When Co2B (I4/mcm) is measured, the ordered moment is 0.81 μB (single crystal, for Co, magnetometry).
Task: estimate the PBEsol result for Co2B (No. 194).
Answer: C13 232.9 GPa, C33 474.9 GPa, C44 127.5 GPa, maximum atom-resolved spin moment 0.749 μ_B, ν_VRH 0.315 and isotropic aggregate VP 7.052 km s⁻¹

Task: estimate the r2SCAN result for Cs4Au2AsP (Amm2).
Answer: directionally averaged hole effective mass (harmonic mean) 0.896 m₀

Q: What does RPA@PBEsol give for Ti2PdAg (Fm-3m) (remark: doubtful: it includes the strain energy of another functional's geometry)?
A: The E_f is -0.18 eV atom⁻¹.

Q: What does MACE-MPA-0 (machine-learned potential) give for NaLaTi2O6 (P4/mmm) (+1.6% uniaxial strain along [110])?
A: The average volume per atom is 12.0 Å3/atom.

Task: estimate the HSE06 result for Y2ScGaN4 (Pmm2).
Answer: E_f -1.40 eV atom⁻¹

Q: What does r²SCAN+SOC give for ScInSi2 (No. 164) (at the lattice parameters of ScAlSi2)?
A: The density of states within about 0.2 eV of the Fermi energy is 0.238 states/eV per atom.

Q: What does PBEsol give for Y4AuCd (No. 123)?
A: The density of states within about 0.2 eV of the Fermi energy is 1.701 states/eV per atom, the G_Hill is 23.55 GPa, the Young's modulus (Voigt–Reuss–Hill average) is 61.96 GPa, the C11 is 85.51 GPa, the C12 is 48.37 GPa and the C13 is 46.80 GPa.

Task: estimate the PBEsol result for Mg4CuGa (No. 97) (external pressure of 8 GPa).
Answer: density of states within about 0.2 eV of the Fermi energy 0.360 states/eV per atom

Q: What does PBEsol give for BaCo2Ge (P63/mmc) (at 1.5 GPa)?
A: The near-EF spin polarization is -53.33 %, the maximum atom-resolved spin moment is 0.795 μ_B, the MAE per atom (> 0 for easy axis) is -0.070 meV atom⁻¹, the magnetocrystalline anisotropy energy density (positive for an easy axis) is -0.573 MJ/m³ and the atomic orbital magnetic moment (most magnetic element) is 0.033 μ_B.

Q: What does HSE06 give for ZrPd5In (No. 123) (remark: without LO-TO splitting)?
A: The top zone-centre optical mode is 211 cm-1.

Q: What does PET-OMat-S (machine-learned potential) give for ordered Ta0.5Nb0.5 (No. 25)?
A: The bulk modulus is 176 GPa.

Q: What does PBEsol give for Zr2Co2Ag (No. 127)?
A: The bulk modulus is 154 GPa.